Simulation summary

Compound & Space group & System & Functional & Remark & Conduction band minimum below the vacuum level [eV] & experiment \\
\hline
ZrSe2 & P63mc & sheet, 4 layers & HSE12 & doubtful & 5.04 & ZrSe2 (P-3m1): electron affinity 5.02 eV ((001) face, photoemission threshold minus known band gap) \\
K$_{2}$MgH$_{3}$F & Immm & (100) face, 9.9 Å thick & HISS & - & 0.76 & - \\
GaBNP & C2/m & two-dimensional structure, layer number N = 1 & rVV10 & - & 3.98 & - \\
Cs$_{2}$PoI$_{6}$ & Fm$\bar{3}$m & (111) face, 20.3 Å thick & LDA & - & 4.54 & - \\
ordered GaP$_{0.5}$Sb$_{0.5}$ & P3m1 & (11$\bar{2}$0) face, 4.1 Å thick & HSE12+SOC & - & 3.46 & - \\
alpha-Mg$_{2}$C$_{3}$ & - & (001) face, 9.3 Å thick & MS-PBEl & - & 2.24 & - \\
YScCu2O4 & P-3m1 & (11-20) surface, 8.4 Å film & LDA & - & 2.27 & - \\
BaCaPb & P4/nmm & (101) face, 4.4 Å thick & HSE06 & - & 2.14 & - \\
Bi$_{2}$Sb$_{2}$S$_{3}$Te$_{3}$ & - & two-dimensional structure & HSE06 & - & 4.55 & - \\
wolframite-type MgMoO$_{4}$ & P2/c & (001) face, 4.9 Å thick & HISS & - & 3.39 & - \\
Al2O3 & P63/mmc & (10-10) surface, 10.5 Å film & r2SCAN & - & 3.16 & Al2O3 (phase not stated): electron affinity 1.35 eV \\
BaCaAu$_{2}$As$_{2}$ & P$\bar{3}$m1 & (11$\bar{2}$0) face, 8.9 Å thick & r2SCAN & - & 3.33 & - \\